Ni4Fe (space group Immm) (+3% biaxial strain parallel to (100)) was studied in EAM (force field) (remark: without LO-TO splitting), where its top optical phonon equals 300 cm⁻¹. Within r²SCAN, LiNbO3-type SnZnO3 (+2.25% uniaxial deformation along [0001], cell otherwise fixed) (remark: without LO-TO splitting) is found to have a top optical phonon of 679 cm⁻¹. ZnRu6Si (space group P4/mmm) (at the lattice parameters of Fe6ZnSi) was studied in HISS (remark: without LO-TO splitting), where its top optical phonon equals 328 cm⁻¹. ZnP2 (space group P-3m1) (at the lattice parameters of HgP2) was studied in rVV10 (remark: without LO-TO splitting), where its top optical phonon equals 506 cm⁻¹. ZnBa2SeO6 (space group Fm-3m) was studied in GAM (remark: without LO-TO splitting), where its top optical phonon equals 589 cm⁻¹. Within GGA-PBEsol, ZnPb3STe3 (space group R3m) (at the lattice parameters of Pb3CdSTe3) (remark: doubtful: this method may have relaxed the cell to another structure than the given one; without LO-TO splitting) is found to have a top optical phonon of 180 cm⁻¹. InLaTe2 (space group Amm2) was studied in GGA-PBEsol (remark: without LO-TO splitting), where its top optical phonon equals 158 cm⁻¹. Within N12, Al3W3Nb2TaTi3 (space group Imm2) (remark: without LO-TO splitting) is found to have a top optical phonon of 407 cm⁻¹. SnGe (space group P3m1) was studied in MACE-MPA-0 (machine-learned potential) (remark: without LO-TO splitting), where its top optical phonon equals 209 cm⁻¹. Al4NP2As (space group Pmm2) (ε_[001] = -1%, uniaxial) was studied in r²SCAN (remark: without LO-TO splitting), where its top optical phonon equals 538 cm⁻¹. CdSr2O3 (space group I4/mmm) (at 8 gigapascals) was studied in GGA-PBEsol (remark: without LO-TO splitting), where its top optical phonon equals 514 cm⁻¹. Within GGA-PBEsol, SrP (space group P-6m2) (remark: without LO-TO splitting) is found to have a top optical phonon of 316 cm⁻¹. GeSnO4 (space group P2/c) was studied in PET-OMAD-S (machine-learned potential) (remark: without LO-TO splitting), where its top optical phonon equals 749 cm⁻¹. Within r²SCAN, BiRuV (space group F-43m) (remark: without LO-TO splitting) is found to have a top optical phonon of 210 cm⁻¹. Ga5P2As2Sb (space group R3m) was studied in GGA-PBEsol (remark: without LO-TO splitting), where its top optical phonon equals 358 cm⁻¹. Within GGA-PBEsol, HfSiO4 (space group I41/amd) (+1% biaxial strain in the (001) plane) (remark: without LO-TO splitting) is found to have a top optical phonon of 994 cm⁻¹. When unstrained HfSiO4 (I41/amd) is measured, the highest zone-centre phonon is 1022 cm⁻¹ (powder, Raman spectroscopy). Within PET-OMAD-S (machine-learned potential), Ru5Ge2Si3 (space group P4/mmm) (remark: without LO-TO splitting) is found to have a top optical phonon of 435 cm⁻¹. Within PET-OMat-S (machine-learned potential), HgMgSe2 (space group P-4m2) (+1.2% biaxial strain parallel to (001)) (remark: without LO-TO splitting) is found to have a top optical phonon of 263 cm⁻¹. GaLaCa2N (space group P4/mmm) was studied in GGA-PBEsol (remark: without LO-TO splitting), where its top optical phonon equals 306 cm⁻¹. SnPbSe2 (space group P4/mmm) (+1.6% biaxial strain parallel to (001)) was studied in r²SCAN (remark: without LO-TO splitting), where its top optical phonon equals 91 cm⁻¹. Within GGA-PBEsol, Ba2CaSeO6 (space group Fm-3m) (remark: without LO-TO splitting) is found to have a top optical phonon of 711 cm⁻¹. Al3In2As5 (space group R3m) was studied in GGA-PBEsol (remark: without LO-TO splitting), where its top optical phonon equals 370 cm⁻¹. Within r2SCAN+D3(BJ), Te2Se (space group R3m) (-2.4% biaxial strain parallel to (0001)) (remark: without LO-TO splitting) is found to have a top optical phonon of 216 cm⁻¹. Within r²SCAN, TiPt5 (space group Cmmm) (on the lattice of TiRu5) (remark: without LO-TO splitting) is found to have a top optical phonon of 265 cm⁻¹.